{"formula": "Cs2NbF6", "sg": "No. 164", "xc": "HSE06", "calculated band gap [eV]": 2.4}
{"formula": "SrZnO2", "sg": "Pnma", "lab value": "SrZnO2 (Pnma): band gap 3.95 eV (nanostructure, optical absorption edge)", "xc": "an optimally tuned hybrid with spin-orbit coupling", "calculated band gap [eV]": 4.7}
{"formula": "Ga5As3Se3", "sg": "No. 8", "lab value": "Ga2.5As1.5Se1.5 (alloy, sphalerite, F-43m): band gap 1.6 eV (conductivity and Hall vs temperature)", "xc": "DD-r2SCANH with spin-orbit coupling", "calculated band gap [eV]": 1.6}
{"formula": "pseudobrookite-type Ga2TiO5", "xc": "DD-r2SCANH with spin-orbit coupling", "calculated band gap [eV]": 5.5}
{"formula": "HgCd2Te3", "sg": "No. 36", "xc": "HSE06", "calculated band gap [eV]": 1.1}
{"formula": "BaOsB", "sg": "No. 59", "xc": "vdW-DF3-opt2", "calculated band gap [eV]": 0.0}
{"formula": "NaCl-type radium selenide", "xc": "HSE06", "calculated band gap [eV]": 3.0}
{"formula": "wulfenite (PbMoO4)", "sg": "I41/a", "xc": "HSE06", "calculated band gap [eV]": 3.7}
{"formula": "AgHg2BS4", "sg": "I-4", "xc": "an optimally tuned hybrid with spin-orbit coupling", "calculated band gap [eV]": 1.4}
{"formula": "Rb2LiTbCl6", "sg": "Fm-3m", "xc": "HSE06", "remark": "4f levels left out", "calculated band gap [eV]": 6.4}
{"formula": "Ba2HgO3", "sg": "No. 166", "xc": "HSE06", "calculated band gap [eV]": 3.6}
{"formula": "BaErAgS3", "sg": "No. 12", "xc": "r2SCANh", "remark": "4f levels left out", "calculated band gap [eV]": 1.8}
{"formula": "tetragonal copper(I) sulfide", "lab value": "Cu2S (γ): band gap 1.26 eV (80 K, indirect, converted from CdS, transmission and reflection)", "xc": "B3LYP", "calculated band gap [eV]": 1.7}
{"formula": "beta-silicon nitride", "lab value": "Si3N4 (cubic spinel, Fd-3m): band gap 4.8 eV (powder, soft X-ray absorption and emission spectroscopy)", "xc": "GW (G₀W₀@r2SCAN)", "calculated band gap [eV]": 6.8}
{"formula": "Ba2SrB18", "sg": "No. 123", "xc": "r2SCAN", "calculated band gap [eV]": 0.0}
{"formula": "Zn2Al2S5", "sg": "No. 5", "xc": "DD-r2SCANH with spin-orbit coupling", "calculated band gap [eV]": 4.8}
{"formula": "ZrSn2Se4", "sg": "Pbam", "xc": "HSE06", "calculated band gap [eV]": 1.0}
{"formula": "pyrite-type GeN2", "xc": "r2SCAN+rVV10", "calculated band gap [eV]": 3.0}
{"formula": "MgHg2O3", "sg": "No. 36", "xc": "r2SCANh", "calculated band gap [eV]": 0.6}
{"formula": "AgInGeSe4", "sg": "I-4", "lab value": "AgInGeSe4 (tetragonal): band gap 1.58 eV", "xc": "HSE06", "calculated band gap [eV]": 1.9}
{"formula": "LaMgCu2", "sg": "P63/mmc", "xc": "r2SCAN", "calculated band gap [eV]": 0.0}
{"formula": "RbPrO2", "sg": "No. 166", "xc": "r2SCANh", "remark": "4f levels left out", "calculated band gap [eV]": 4.6}
{"formula": "ZnAlAsSe", "sg": "Pmn21", "xc": "HSE06", "calculated band gap [eV]": 2.5}
{"formula": "Si2Te", "sg": "No. 63", "xc": "HSE06", "calculated band gap [eV]": 0.2}